In2TaNbO8 (P2); DFT-LDA; CBM effective mass 1.14 m0
HP3-silicon disulfide; r²SCAN (remark: doubtful: two programs disagree under PBEsol); c-axis lattice thermal conductivity at 300 K 17.65 W m-1 K-1
Sc2ZrIn (P4/mmm, tetragonal), +2% biaxial strain parallel to (001); mBEEF; atomic volume 23.3 A^3/atom
delafossite AgInO2 (R-3m), +1.2% uniaxial strain along [1-100]; r²SCAN; calculated band gap 0.71 eV; vs observed: unstrained AgInO2 (R-3m): band gap = 2.0 eV
Nb3MoSi2Ge2 (Pmm2); PET-OMAD-S (machine-learned potential) (remark: doubtful: it relaxed to a cell whose proportions differ from the given one's by over 8%); atomic volume 16.0 A^3/atom
BaSnHgO2Cl2 (Cm); mBEEF (remark: doubtful); hole effective mass (harmonic mean over directions) 2.315 m0
Ni7Cu (Fm-3m), on the lattice of Pd7Cu; r²SCAN+rVV10 (remark: doubtful); electronic DOS in a window of about ±0.2 eV centered on the Fermi energy 1.459 states/eV per atom
SrCaCl2 (R-3m, rhombohedral); HSE; single-crystal elastic constant C44 7.26 GPa; ν_VRH 0.361; longitudinal wave speed c_L in a polycrystal 3.925 km/s; v_t (polycrystal) 1.833 km/s; elastic-constant Debye temperature T_D 183.8 K
SrCuGa (P4/nmm, tetragonal); GGA-PBEsol; softest optical mode frequency at q = 0 (negative if unstable) 36.56 cm-1
Bi2Se3 (bismuth(III) selenide) (P21/m, monoclinic), under biaxial strain of -4.5% in the (100) plane, other dimensions fixed; GGA-PBEsol; calculated band gap 0.62 eV; vs observed: unstrained Bi2Se3 (tetradymite, R-3m): band gap = 0.27 eV (298 K)
Ga3Al3Te2SeS3 (P31m, trigonal); HSE06+D3(BJ); formation energy per atom -0.71 eV atom⁻¹
MnP-type tungsten phosphide; r²SCAN; a-axis lattice constant 5.737 Å; b lattice parameter 3.267 Å; c 6.207 Å; volumetric mass density 12.26 g/cc; ⟨d_NN⟩ 2.461 Å; shortest distance between tungsten and a neighbouring atom 2.461 Å; vs observed: a = 5.722, b = 3.243, c = 6.211 Å (MnP-type orthorhombic, 300 K, Pnma setting, powder X-ray diffraction, on the paper's own axes), density = 12.3 g/cm³ (MnP-type)
FrK3Br4 (Cmmm, orthorhombic); GGA-PBEsol (remark: without LO-TO splitting); highest-frequency Γ mode without LO–TO splitting 129 cm-1
Ga3AlP3As (R3m, rhombohedral); N12 (remark: doubtful: it includes the strain energy of another functional's geometry); formation energy per atom -0.41 eV atom⁻¹
SrZnGaGe2 (I-4m2, tetragonal); HSE; atomic volume 21.6 A^3/atom
PbHfO3 (lead hafnate) (R3m, rhombohedral); r²SCAN; atomic volume 14.2 A^3/atom; vs observed: PbHfO3 (Pbam): volume = 14.12 Å³/atom (diffraction)
AuGaSe2 (P42/m, tetragonal), -1% biaxial strain parallel to (110); r²SCAN (remark: without LO-TO splitting); highest-frequency Γ mode without LO–TO splitting 286 cm-1
InAgSn8 (C222, orthorhombic); GGA-PBEsol; electronic DOS in a window of about ±0.2 eV centered on the Fermi energy 0.488 states/eV per atom
Ga4AlP4As (I-4m2); HSE; calculated band gap 2.11 eV
BaZnAg3 (I4mm); DFT-LDA; atomic volume 22.0 A^3/atom
Ca2In3GaTe8 (Pm, monoclinic), +3.6% biaxial strain parallel to (010); HSEsol; softest optical mode frequency at q = 0 (negative if unstable) 20.77 cm-1
MgCd2Zn2Te5 (Imm2, orthorhombic); r²SCAN; CBM effective mass 0.12 m0
SnGeSi2O8 (Immm, orthorhombic); DFT-LDA; CBM effective mass 0.33 m0
HgMg3Se4 (P-43m); HSE; softest optical mode frequency at q = 0 (negative if unstable) 44.51 cm-1
MgHfSe3 (R-3, rhombohedral); PBEsol+SOC; CBM effective mass 0.79 m0
MnCr2S4 (manganese thiochromite) (P-1, triclinic); r²SCAN (remark: doubtful); atomic volume 17.5 A^3/atom; vs observed: MnCr2S4 (Fd-3m): volume = 18.45 Å³/atom (diffraction)
InAl3N4 (Amm2); r²SCAN; atomic volume 11.6 A^3/atom
Pd2RhAl (P4/mmm); r²SCAN; electronic DOS in a window of about ±0.2 eV centered on the Fermi energy 0.898 states/eV per atom; ⟨v_F⟩ 3.884 10⁵ m/s
PdAu2In (P4/mmm, tetragonal); vdW-DF-C09 (remark: without LO-TO splitting); highest-frequency Γ mode without LO–TO splitting 172 cm-1
GaAl3As2PSb (Cm); r²SCAN; hole effective mass (harmonic mean over directions) 0.237 m0; ω_max(Γ) of the simulation cell 390.1 cm-1; mixing energy relative to GaAl3P3Sb and GaAl3As3Sb in the R3m structure 2.643 meV/atom
Sc2TeSe3 (P1), -4.5% biaxial strain in the (010) plane; r²SCANh; calculated band gap 0.87 eV
Pd2Ni (I4/mmm, tetragonal), ε = +3% along [001], all other strain components zero; EAM (force field); E(ε) − E(0) 7.439 meV/atom; uniaxial normal stress (compression negative) 5.718 GPa